DFT results

Within DFT-r2SCAN, Sn2Pb3Se5 in R-3m is found to have a volume of 28.6 A^3/atom. The (110) surface of FePt2Zn in P4/mmm (9.8 Å film) was studied in DFT-PBEsol, where its specific surface energy equals 2.20 J m⁻². Within PET-OMAD-S (machine-learned potential), ordered Cu2SiTe0.5Se2.5 in P1 is found to have a volume of 21.1 A^3/atom. Within MACE-MPA-0 (machine-learned potential), an oxygen dopant on a nitrogen site (O_{N}) in GaZr3N in Cmcm (1/6 substitution) is found to have a substitution energy of -1.60 eV. Within DFT-r2SCAN, a 2D form of PbGeI4 in C2/m (2 monolayers) is found to have a theoretical direct band gap of 2.647 eV. ordered CuInSe1.75S0.25 in Imm2 was studied in B3LYP, where its theoretical energy gap equals 1.09 eV. Within DFT-r2SCAN, Rh2BaB2 in I4/mmm is found to have a density of states within about 0.4 eV of the Fermi energy of 0.264 states/eV per atom. Mo2V7 in C2/m was studied in HISS, where its density of states within about 0.2 eV of the Fermi energy equals 1.010 states/eV per atom. Within DFT-HSE06, AuCsSe3 in C2/c is found to have a smallest interatomic separation of 2.374 Å. Within HSE06+D3(BJ), a molybdenum dopant on a tungsten site (Mo_{W}) (next to 2 S and 4 Se) in W3TaS5Se3 in Pm (1/6 substitution) (remark: doubtful: the cells may differ in a second way, such as a distortion that only some of them made, so their differences needn't come from the stated change) is found to have a density of states within about 0.4 eV of the Fermi energy of 0.110 states/eV per atom. Within DFT-r2SCAN, Sn3Ba in I4/mmm is found to have a volume of 31.8 A^3/atom. In experiments on Sn3Ba (P63/mmc), the volume is 30.93 Å³/atom (120 K, diffraction). Within MACE-MPA-0+D3(BJ) (machine-learned potential), an arsenic dopant on a silicon site (As_{Si}) in CoIrTiSi in F-43m (1/8 substitution) (remark: not the ground state) is found to have a substitution energy of 1.35 eV. A germanium dopant on a silicon site (Ge_{Si}) in Ni3CaSi2 in P6/mmm (1/12 substitution) was studied in DFT-r2SCAN, where its substitution energy equals 0.50 eV. The (100) surface plane of strontium titanium trioxide in P21/m (16.1-Å-thick slab) was studied in DFT-PBEsol, where its IP equals 5.62 eV. As measured, SrTiO3 (cubic perovskite, Pm-3m) has an ionisation energy of 7.5 eV ((001) face, photoelectron spectroscopy). Within PET-OMat-S (machine-learned potential), Co2Nb in P63/mmc is found to have an E_form of -0.15 eV/atom. In the lab, Co2Nb (Fd-3m) shows a formation enthalpy of -0.198 eV/atom (298 K). MnZn2AgS4 in I-42m was studied in PBEsol+DMFT, where its long-time d-shell moment in the paramagnet (maximum over sites) equals 4.045 μB and its maximum short-time (τ = 0) d-shell moment equals 4.160 μB. Within DFT-HSE06, covellite CuS in P63/mmc is found to have a density of states within about 0.4 eV of the Fermi energy of 0.242 states/eV per atom. GaZnTi6 in Pm-3 was studied in SevenNet-0 (machine-learned potential), where its volume equals 16.2 A^3/atom. A chlorine dopant on a tellurium site (Cl_{Te}) in ordered WSe1.5Te0.5 in Pmm2 (1/4 substitution) was studied in rVV10, where its substitution energy equals -0.13 eV. ordered Hg0.4Zn0.6S in Cm was studied in DFT-PBEsol, where its volume equals 21.6 A^3/atom. The (010) surface plane of Bi5Sb7 in Cm (13.2-Å-thick slab) was studied in DFT-r2SCAN (remark: doubtful: the cells may differ in a second way, such as a distortion that only some of them made, so their differences needn't come from the stated change), where its smallest interatomic separation equals 2.897 Å. The (101) surface plane of Zn2Rh3Mo in P4/mmm (5.4-Å-thick slab) was studied in DFT-r2SCAN, where its theoretical energy gap equals 0.00 eV. CoPdNi4B2 in Pm was studied in DFT-r2SCAN, where its theoretical energy gap equals 0.00 eV. AgNi2Zr2 in P4/mbm was studied in r2SCAN+rVV10, where its density of states within about 0.4 eV of the Fermi energy equals 0.709 states/eV per atom.